DFT results

α-Gd | r2SCAN | atomic volume: 34.0 Å3/atom; vs experiment: volume = 33.05 Å³/atom (106 K, diffraction)
hexagonal ReB$_{2}$ | BEEF-vdW | incompressibility: 335 GPa; vs experiment: bulk modulus = 334 GPa
Mg$_{7}$Si$_{4}$O$_{14}$(OH)$_{2}$ in C2 | LAK (remark: in the model cell's axes, which needn't be the real crystal's) | elastic stiffness constant C$_{11}$: 272 GPa | elastic stiffness constant C$_{12}$: 67.0 GPa | elastic stiffness constant C$_{13}$: 90.2 GPa | elastic stiffness constant C$_{33}$: 304 GPa | elastic stiffness constant C$_{44}$: 95.9 GPa | elastic stiffness constant C$_{66}$: 90.8 GPa
ceria (CeO2) in Fm-3m | BLYP | elastic stiffness constant C$_{33}$: 312 GPa | elastic stiffness constant C$_{44}$: 44.0 GPa | elastic stiffness constant C$_{66}$: 44.0 GPa; vs experiment: C44 = 60 GPa (fluorite, single crystal, 298 K)
TbB$_{4}$ in P4/mbm | SCAN | atomic volume: 10.1 Å3/atom; vs experiment: volume = 10.25 Å³/atom (diffraction)
Cu4O3 in I41/amd | BEEF-vdW (remark: in its own antiferromagnetic order) | net spin moment: 0.00 Bohr magnetons per atom
red bronze KMo3O9 in C2/m, on the r2SCAN structure | G0W0 from r2SCAN | theoretical E$_{g}$: 1.39 eV
alpha-Ge | r2SCAN+D3 | elastic stiffness constant C$_{33}$: 129 GPa | elastic stiffness constant C$_{44}$: 68.7 GPa | elastic stiffness constant C$_{66}$: 68.7 GPa; vs experiment: C44 = 68.3 GPa (diamond, 298 K, ultrasound)
lorandite (TlAsS$_{2}$), geometry: r2SCAN-rVV10 | G0W0 from r2SCAN | theoretical E$_{g}$: 2.51 eV; vs experiment: band gap = 2.25 eV (lorandite, single crystal, polarized optical spectroscopy)
rock-salt CsH in Fm-3m | revTPSS | unit-cell parameter a: 6.379 Å; vs experiment: a = 6.376 Å (rock salt, X-ray diffraction)
Nb2CAs MAX phase in P63/mmc | LDA | compressional wave velocity v$_{p}$: 7.07 km s⁻¹ | transverse sound speed c$_{T}$: 4.03 km s⁻¹ | Debye temp.: 551 K; vs experiment: Debye temperature = 520 K (211 MAX phase, calorimetric)
Tb$_{4}$GaSbS$_{9}$ in Aea2 | PBE | unit-cell parameter a: 13.585 Å | b lattice parameter: 13.923 Å | c: 14.250 Å; vs experiment: a = 13.53, b = 13.85, c = 14.05 Å (293 K, diffraction, on the paper's own axes)
chalcopyrite CdSnP$_{2}$ in I$\bar{4}$2d, geometry: r2SCAN-rVV10 | QSGW | theoretical direct band gap: 1.32 eV; vs experiment: band gap = 1.14 eV
Ba2ZnSi2O7 in C2/c | r2SCAN0 | unit-cell parameter a: 8.401 Å | b lattice parameter: 10.704 Å | c: 8.413 Å | lattice angle β: 110.98 deg
LuFe$_{2}$O$_{4}$ in R$\bar{3}$m | B3LYP (remark: in its own antiferromagnetic order) | net spin moment: 0.00 Bohr magnetons per atom; vs experiment: saturation moment per atom = 0.4143 μB (charge-ordered layered rhombohedral-derived, magnetisation)
MAX-phase Ti$_{2}$GaN | optB86b-vdW | atomic volume: 12.9 Å3/atom
rock-salt TiC in Fm$\bar{3}$m | HSE06 | atomic volume: 10.0 Å3/atom; vs experiment: volume = 10.13 Å³/atom (diffraction)
Tl$_{3}$TaS$_{4}$ in I$\bar{4}$3m, geometry: r2SCAN-rVV10 | evGW0 | theoretical direct band gap: 3.80 eV; vs experiment: band gap = 2.7 eV (optical absorption edge)
Ir3Ge7-type Mo$_{3}$Sb$_{7}$ | r2SCAN, corrected for spin-orbit coupling | heat of formation: 0.00 eV/atom
Heusler Co$_{2}$TiGa | vdW-DF3-opt2 | atomic volume: 12.1 Å3/atom; vs experiment: volume = 12.50 Å³/atom (diffraction)
L12 PdCu3 in Pm-3m | r2SCAN0 | unit-cell parameter a: 3.684 Å; vs experiment: a = 3.65 Å (L1_2)
ThOSe in P4/nmm | B3LYP | atomic volume: 19.8 Å3/atom; vs experiment: volume = 18.88 Å³/atom (100 K, diffraction)
Ti2GeC MAX phase in P63/mmc | LDA | elastic stiffness constant C$_{33}$: 326 GPa | elastic stiffness constant C$_{44}$: 136 GPa | elastic stiffness constant C$_{66}$: 117 GPa
Ba$_{3}$NiTa$_{2}$O$_{9}$ in P$\bar{3}$m1 | PBE | electronic contribution to the dielectric constant: 5.36